Calculated properties

crystal & symmetry & method & shear modulus [GPa] & Young's modulus [GPa] & Poisson ratio & density [g/cm³] & hydrostatic bulk modulus [GPa] & universal anisotropy index & measured \\
\hline
Ca2NF & I41/amd & DFT-r2SCAN & 53.7 & 130 & 0.21 & 3.07 & 69.8 & 0.53 & - \\
AsSeI & P21/c & r2SCAN+rVV10 & 9.1 & 22.7 & 0.25 & 5.18 & 14.0 & 1.5 & - \\
Mg2Ag3F7 & I4/mmm & DFT-r2SCAN & 17.6 & 49.4 & 0.40 & 5.52 & 84.7 & 8.4 & - \\
orthorhombic Np & - & DFT-r2SCAN & 108 & 265 & 0.22 & 21.7 & 155 & 0.20 & shear modulus = 82 GPa (polycrystal, 298 K, From ultrasonic shear speed), Young's modulus = 200 GPa (polycrystal, 298 K, From ultrasonic longitudinal and shear speeds), Poisson's ratio = 0.22 (polycrystal, 298 K, From ultrasonic longitudinal and shear speeds), density = 20.45 g/cm³ (α, 293 K, X-ray), bulk modulus = 117 GPa (polycrystal, 298 K, ultrasonic pulse overlap) \\